{"compound": "NbCo₃Al₂", "space_group": "P4/mmm", "system": "at 20 GPa", "method": "DFT-PBEsol", "remark": "without LO-TO splitting", "highest optical phonon frequency at Γ [cm^-1]": 441}
{"compound": "CGe₂Si₅", "space_group": "P3m1", "method": "GFN1-xTB (tight binding)", "remark": "without LO-TO splitting", "highest optical phonon frequency at Γ [cm^-1]": 503}
{"compound": "MgSc₂SiO₆", "space_group": "I4/m", "method": "DFT-PBEsol", "remark": "without LO-TO splitting", "highest optical phonon frequency at Γ [cm^-1]": 933}
{"compound": "NiAl", "space_group": "Pmmn", "method": "PET-MAD-S 1.6 (machine-learned potential)", "remark": "without LO-TO splitting", "highest optical phonon frequency at Γ [cm^-1]": 399}
{"compound": "Pb₅Se₄Te", "space_group": "C2/m", "method": "GFN1-xTB (tight binding)", "remark": "without LO-TO splitting", "highest optical phonon frequency at Γ [cm^-1]": 179}
{"compound": "rhombohedral graphite (carbon)", "system": "-2% uniaxial strain along [11-20]", "method": "GFN1-xTB (tight binding)", "remark": "without LO-TO splitting", "highest optical phonon frequency at Γ [cm^-1]": 1561, "observed": "unstrained C (diamond, Fd-3m): highest zone-centre phonon 1332 cm⁻¹ (single crystal, Raman)"}
{"compound": "Sb₂AsS₂", "space_group": "C2/m", "system": "at 2 GPa", "method": "rVV10", "remark": "without LO-TO splitting", "highest optical phonon frequency at Γ [cm^-1]": 300}
{"compound": "NaBr₃ (sodium tribromide)", "space_group": "P1̄", "method": "DFT-HSE06", "remark": "without LO-TO splitting", "highest optical phonon frequency at Γ [cm^-1]": 206}
{"compound": "InTi₂AlSb₄", "space_group": "R3m", "method": "SevenNet-0 (machine-learned potential)", "remark": "without LO-TO splitting", "highest optical phonon frequency at Γ [cm^-1]": 275}
{"compound": "Pd₅Pb", "space_group": "C2/m", "method": "DFT-HSE06", "remark": "without LO-TO splitting", "highest optical phonon frequency at Γ [cm^-1]": 199}
{"compound": "Ti₆SeO₅", "space_group": "P6̄2m", "system": "+1% biaxial strain in the (10-10) plane", "method": "GFN1-xTB (tight binding)", "remark": "without LO-TO splitting", "highest optical phonon frequency at Γ [cm^-1]": 355}
{"compound": "Ga₃AlPBi₃", "space_group": "Pmm2", "system": "on the lattice of Ga3AlPSb3", "method": "DFT-PBEsol", "remark": "without LO-TO splitting", "highest optical phonon frequency at Γ [cm^-1]": 399}
{"compound": "monoclinic wolframite-type copper tungstate", "method": "PET-OMat-S (machine-learned potential)", "remark": "not the ground state; without LO-TO splitting", "highest optical phonon frequency at Γ [cm^-1]": 851, "observed": "CuWO4 (P-1): highest zone-centre phonon 905.9 cm⁻¹ (single crystal, Raman scattering)"}
{"compound": "In₃AlAs₄", "space_group": "Pmm2", "method": "MACE-MPA-0 (machine-learned potential)", "remark": "without LO-TO splitting", "highest optical phonon frequency at Γ [cm^-1]": 330}
{"compound": "BBr₃ (tribromoborane)", "space_group": "P6₃/m", "method": "PBEsol+D3", "remark": "without LO-TO splitting", "highest optical phonon frequency at Γ [cm^-1]": 790}
{"compound": "MgMn₂Hg₂Te₅", "space_group": "Imm2", "method": "DFT-HSE06", "remark": "not the ground state; without LO-TO splitting", "highest optical phonon frequency at Γ [cm^-1]": 269}